{"formula": "olivine-type cobalt(III) phosphate", "xc": "PBE+U", "lattice constant a [Å]": 9.669, "lattice constant b [Å]": 5.953, "lattice constant c [Å]": 4.863}
{"formula": "Al₃Cu₃Ag₂", "sg": "C2/m", "case": "pressure: 2 GPa", "xc": "r2SCAN meta-GGA", "lattice constant a [Å]": 9.334, "lattice constant b [Å]": 4.484, "lattice constant c [Å]": 5.659, "density [g/cm³]": 7.214, "mean distance to the nearest neighbour [Å]": 2.537, "shortest distance from Cu to its first shell of neighbours [Å]": 2.491}
{"formula": "AlEu₂Si₆", "sg": "C2/m", "xc": "PBE+U", "lattice constant a [Å]": 8.020, "lattice constant b [Å]": 8.643, "lattice constant c [Å]": 10.84, "β of the conventional cell [°]": 100.9}
{"formula": "Bi₂Mg₂Ca", "sg": "P3̄m1", "case": "[0001] axis strained uniaxially by -1.5%", "xc": "r2SCAN meta-GGA", "lattice constant a [Å]": 4.760, "lattice constant c [Å]": 7.590, "density [g/cm³]": 5.648, "mean distance to the nearest neighbour [Å]": 2.995, "shortest distance from Ca to its first shell of neighbours [Å]": 3.303, "longest distance from Ca to its first shell of neighbours [Å]": 3.303, "experimental value": "unstrained Bi2Mg2Ca (Al2CaSi2 type, P-3m1): density = 5.8 g/cm³ (direct density measurement); unstrained Bi2Mg2Ca (P-3m1): a = 4.73, c = 7.68 Å (diffraction)"}
{"formula": "Ge₂Si", "sg": "P3m1", "case": "+3% biaxial strain parallel to (0001)", "xc": "DFT (PBEsol)", "lattice constant a [Å]": 4.078, "lattice constant c [Å]": 9.575, "density [g/cm³]": 4.174, "mean distance to the nearest neighbour [Å]": 2.431, "shortest distance from Si to its first shell of neighbours [Å]": 2.408, "longest distance from Si to its first shell of neighbours [Å]": 2.470}
{"formula": "Ba2BiTaS6", "sg": "R-3", "xc": "DFT (PBE)", "lattice constant a [Å]": 7.373, "lattice constant c [Å]": 17.03, "density [g/cm³]": 5.326, "mean distance to the nearest neighbour [Å]": 2.626}
{"formula": "GaFeF₅", "sg": "Cmcm", "xc": "PBE+U", "lattice constant a [Å]": 3.767, "lattice constant b [Å]": 10.12, "lattice constant c [Å]": 9.767}
{"formula": "PdCuNa₄F₈", "sg": "P1̄", "case": "-1.6% biaxial strain parallel to (100)", "xc": "r2SCAN meta-GGA", "lattice constant a [Å]": 3.356, "lattice constant b [Å]": 5.656, "lattice constant c [Å]": 9.145, "density [g/cm³]": 3.971, "mean distance to the nearest neighbour [Å]": 2.029, "shortest distance from Na to its first shell of neighbours [Å]": 2.224}
{"formula": "ordered GeS₀.₅Se₁.₅", "sg": "C2", "case": "-2.4% biaxial strain parallel to (001)", "xc": "r2SCAN meta-GGA", "lattice constant a [Å]": 8.119, "lattice constant b [Å]": 9.183, "lattice constant c [Å]": 8.536, "density [g/cm³]": 4.324, "mean distance to the nearest neighbour [Å]": 2.308, "shortest distance from Se to its first shell of neighbours [Å]": 2.358}
{"formula": "germanium monosulfide", "sg": "R3m", "case": "-4.5% biaxial strain parallel to (0001)", "xc": "DFT (PBEsol)", "lattice constant a [Å]": 3.590, "density [g/cm³]": 4.702, "mean distance to the nearest neighbour [Å]": 2.505, "shortest distance from S to its first shell of neighbours [Å]": 2.505, "strain normal to the (0001) plane [%]": 5.757, "experimental value": "unstrained GeS (amorphous): density = 3.31 g/cm³ (freshly precipitated powder)"}
{"formula": "rutile-type silicon dioxide", "case": "[110] axis strained uniaxially by +1.2%", "xc": "DFT (PBE)", "lattice constant a [Å]": 4.262, "lattice constant c [Å]": 2.685, "density [g/cm³]": 4.093, "mean distance to the nearest neighbour [Å]": 1.774, "shortest distance from O to its first shell of neighbours [Å]": 1.770, "longest distance from O to its first shell of neighbours [Å]": 1.865, "experimental value": "unstrained SiO2 (stishovite, P42/mnm): a = 4.179, c = 2.665 Å (298 K, X-ray diffraction), density = 4.28 g/cm³ (calculated from X-ray cell)"}
{"formula": "Ta₃B₂Si", "sg": "P3̄m1", "xc": "DFT-LDA", "lattice constant a [Å]": 3.240, "lattice constant c [Å]": 8.739, "density [g/cm³]": 12.38, "mean distance to the nearest neighbour [Å]": 2.301, "shortest distance from Ta to its first shell of neighbours [Å]": 2.221, "longest distance from Ta to its first shell of neighbours [Å]": 2.289}
{"formula": "ordered Ta₀.₄Nb₀.₆C", "sg": "Immm", "case": "[100] axis strained uniaxially by +0.75%", "xc": "r2SCAN meta-GGA", "lattice constant a [Å]": 3.186, "lattice constant b [Å]": 4.477, "lattice constant c [Å]": 15.78, "density [g/cm³]": 10.34, "mean distance to the nearest neighbour [Å]": 2.234, "shortest distance from Ta to its first shell of neighbours [Å]": 2.226}
{"formula": "In3GaSe4", "sg": "P3m1", "case": "+1.2% uniaxial strain along [1-100]", "xc": "PBE+D3(BJ)", "lattice constant a [Å]": 3.995, "lattice constant c [Å]": 16.55, "density [g/cm³]": 5.341, "mean distance to the nearest neighbour [Å]": 2.617, "shortest distance from In to its first shell of neighbours [Å]": 2.628, "longest distance from In to its first shell of neighbours [Å]": 2.791}
{"formula": "Al₃ScO₆", "sg": "R3", "xc": "DFT (PBEsol)", "lattice constant a [Å]": 4.921, "lattice constant c [Å]": 13.22, "density [g/cm³]": 3.986, "mean distance to the nearest neighbour [Å]": 1.888, "shortest distance from O to its first shell of neighbours [Å]": 1.861, "longest distance from O to its first shell of neighbours [Å]": 2.202}
{"formula": "ordered NbMoSe₂.₅Te₁.₅", "sg": "Pm", "xc": "PBE+D3(BJ)", "lattice constant a [Å]": 5.944, "lattice constant b [Å]": 3.422, "lattice constant c [Å]": 13.02, "density [g/cm³]": 7.242, "mean distance to the nearest neighbour [Å]": 2.607, "β of the conventional cell [°]": 90.23}
{"formula": "ordered Sn₀.₂₅Ge₀.₇₅Te", "sg": "R3̄m", "case": "+2.4% biaxial strain parallel to (101̄0)", "xc": "DFT (PBEsol)", "lattice constant a [Å]": 4.208, "lattice constant c [Å]": 42.70, "density [g/cm³]": 6.317, "mean distance to the nearest neighbour [Å]": 2.995, "shortest distance from Ge to its first shell of neighbours [Å]": 2.972, "longest distance from Ge to its first shell of neighbours [Å]": 3.005}
{"formula": "SnSiGe2", "sg": "P3m1", "xc": "DFT (PBE)", "lattice constant a [Å]": 4.177, "lattice constant c [Å]": 13.72, "density [g/cm³]": 4.680, "mean distance to the nearest neighbour [Å]": 2.510, "shortest distance from Ge to its first shell of neighbours [Å]": 2.419, "longest distance from Ge to its first shell of neighbours [Å]": 2.683}
{"formula": "germanium diselenide", "sg": "Fdd2", "xc": "rev-vdW-DF2", "lattice constant a [Å]": 12.50, "lattice constant b [Å]": 23.80, "lattice constant c [Å]": 7.085, "density [g/cm³]": 4.361, "mean distance to the nearest neighbour [Å]": 2.393, "shortest distance from Ge to another atom [Å]": 2.386, "experimental value": "GeSe2 (amorphous): density = 4.22 g/cm³"}
{"formula": "ordered PtNiGe₀.₅Si₁.₅", "sg": "Pm", "xc": "DFT (PBE)", "lattice constant a [Å]": 5.451, "lattice constant b [Å]": 3.502, "lattice constant c [Å]": 5.943, "density [g/cm³]": 9.726, "mean distance to the nearest neighbour [Å]": 2.350, "β of the conventional cell [°]": 90.37}
{"formula": "NbPBr", "sg": "P6̄m2", "case": "-1.5% biaxial strain parallel to (0001)", "xc": "PBE+D3(BJ)", "lattice constant a [Å]": 3.310, "lattice constant c [Å]": 24.36, "density [g/cm³]": 5.857, "mean distance to the nearest neighbour [Å]": 2.544, "shortest distance from Nb to its first shell of neighbours [Å]": 2.435, "longest distance from Nb to its first shell of neighbours [Å]": 2.678}
{"formula": "TiCrN2", "sg": "P4/mmm", "case": "+2.4% biaxial strain in the (110) plane", "xc": "DFT (PBEsol)", "lattice constant a [Å]": 2.961, "lattice constant c [Å]": 4.232, "density [g/cm³]": 5.724, "mean distance to the nearest neighbour [Å]": 2.059, "shortest distance from N to its first shell of neighbours [Å]": 2.059, "longest distance from N to its first shell of neighbours [Å]": 2.129}
{"formula": "ordered Hf₀.₅Zr₀.₅S₀.₅Se₁.₅", "sg": "P3m1", "case": "+1.5% biaxial strain parallel to (0001)", "xc": "PBE+D3(BJ)", "lattice constant a [Å]": 3.756, "lattice constant c [Å]": 11.88, "density [g/cm³]": 6.161, "mean distance to the nearest neighbour [Å]": 2.644, "shortest distance from Hf to its first shell of neighbours [Å]": 2.675, "longest distance from Hf to its first shell of neighbours [Å]": 2.675}
{"formula": "VTi₃B₄", "sg": "Pm", "xc": "DFT (PBE)", "lattice constant a [Å]": 4.509, "lattice constant b [Å]": 3.022, "lattice constant c [Å]": 6.011, "density [g/cm³]": 4.821, "mean distance to the nearest neighbour [Å]": 2.056, "β of the conventional cell [°]": 90.74}